Simulation summary

When LuAlO3 in R3c is calculated with HSE06@PBE, the computed band gap is 6.98 eV.
When a PtCoGeSi(1 1 0) slab in P4mm (7.0 Å film) is calculated with PBEsol, the computed band gap is 0.00 eV.
We ran WC on a Sr2TiSnO6(1 0 0) slab in I4/m (5.7 Å film) and found that its computed band gap is 2.99 eV.
We ran LDA on In5AlGa2Te8 in C2 and found that its computed band gap is 0.00 eV.
When the (100) surface of BaSrHf2O6 in I-42m (11.7 Å film) is calculated with PBE (remark: doubtful), the computed band gap is 3.62 eV.
When a delta-NbNi3(1 0 0) slab (8.5 Å film) is calculated with r2SCAN, the computed band gap is 0.00 eV.
We ran rev-vdW-DF2 on La3Pt3InGa2 in Amm2 and found that its computed band gap is 0.00 eV.
We ran PBE on a TiTaNbC3(11-20) slab in P3m1 (7.7 Å film) and found that its computed band gap is 0.00 eV.
When a ScTaGe4(1 1 0) slab in F222 (4.4 Å film) is calculated with r2SCAN, the computed band gap is 0.00 eV.
When a 2D sheet of ordered WS0.5Se1.5 in Pmn21 (1 layer) is calculated with HSE06@PBE, the computed band gap is 2.17 eV.
We ran PBE0@PBE on a 2D sheet of β-GaS in P63/mmc (3 layers) and found that its computed band gap is 3.25 eV. In experiments on GaS (beta-GaS, hexagonal layered, P63/mmc), the band gap is 2.44 eV (few layers, 10.3 nm, spectroscopic imaging ellipsometry).
When a Sn2GeSTe2(11-20) slab in P3m1 (6.3 Å film) is calculated with HSE06, the computed band gap is 0.67 eV.
We ran PBEsol on a TiPtSi(0 1 0) slab in Pnma (5.7 Å film) and found that its computed band gap is 0.00 eV.
We ran HSE06@PBE on a CdMgSSe(11-20) slab in P3m1 (6.3 Å film) and found that its computed band gap is 3.35 eV.
We ran r2SCAN+rVV10 on BaSrZr2O6 in I-42m and found that its computed band gap is 4.07 eV.
We ran GW (G0W0@PBE) on Cs2Ge2Cl3Br3 in Cm and found that its computed band gap is 0.80 eV.
When the (001) surface of SnC in Fm-3m (9.5 Å film) is calculated with PBEsol, the computed band gap is 0.00 eV.
We ran HSE06 on a CuAsN2(1 1 0) slab in I-42d (9.6 Å film) and found that its computed band gap is 0.52 eV.
We ran PBE+D4 on a (11-20) film of Al4PAs2Sb (about 8 Å thick (on the ordered crystal's own axes)) and found that its computed band gap is 0.98 eV.
We ran revPBE on the (100) surface of LaSn2 in Cmmm (4.5 Å film) and found that its computed band gap is 0.00 eV.
We ran HSEsol on a sheet of HfZrSe4 in C2/m (2 layers) and found that its computed band gap is 0.90 eV.
When a SiCO4(1 1 0) slab in C2221 (4.5 Å film) is calculated with RPBE, the computed band gap is 6.70 eV.
When a zincblende InSb(1 1 0) slab in F-43m (9.1 Å film) is calculated with LDA, the computed band gap is 0.68 eV. In experiments on bulk InSb (zinc blende, F-43m), the band gap is 0.23 eV (literature experimental data extrapolated to 0 K).
We ran HSE06 on an ordered In0.8Ga0.2As(0 1 0) slab in Imm2 (10.8 Å film) and found that its computed band gap is 1.18 eV. Measurements on In0.8Ga0.2As (alloy, zinc blende, F-43m) find a band gap of 0.52 eV (film, 300 K, photoluminescence).